Computed values

Q: What does SevenNet-l3i5 (machine-learned potential) give for NiAs-type SnCu (space group P63/mmc) (at 2 GPa) (remark: without LO-TO splitting)?
A: The highest optical phonon frequency at Γ is 210 1/cm.

Q: What does PET-MAD-S 1.6 (machine-learned potential) give for marcasite-type ruthenium diarsenide (space group Pnnm, #58) (+1% (001) biaxial strain) (remark: without LO-TO splitting)?
A: The highest optical phonon frequency at Γ is 299 1/cm.

Task: estimate the PBEsol result for NbRhCoAl (space group P4mm) (remark: without LO-TO splitting).
Answer: highest optical phonon frequency at Γ 345 1/cm

Q: What does PBEsol give for beta-caesium chloride (remark: without LO-TO splitting)?
A: The highest optical phonon frequency at Γ is 98 1/cm.
When CsCl (Pm-3m) is measured, the highest zone-centre phonon is 101 cm⁻¹ (film, far-infrared transmission).

Task: estimate the PBEsol result for HfSiC2 (space group P-4m2) (remark: without LO-TO splitting).
Answer: highest optical phonon frequency at Γ 748 1/cm

Q: What does PBEsol give for antifluorite lithia (remark: without LO-TO splitting)?
A: The highest optical phonon frequency at Γ is 535 1/cm.
Measurements on Li2O (Fm-3m) find a highest zone-centre phonon of 520 cm⁻¹ (antifluorite, powder, Raman spectroscopy).

Q: What does PBEsol give for Lu (lutecium) (space group P6₃/mmc, #194) (+1% uniaxial deformation along [0001]) (remark: without LO-TO splitting)?
A: The highest optical phonon frequency at Γ is 122 1/cm.

Task: estimate the PBEsol result for KZnSb (space group P6̄m2, #187) (remark: without LO-TO splitting).
Answer: highest optical phonon frequency at Γ 211 1/cm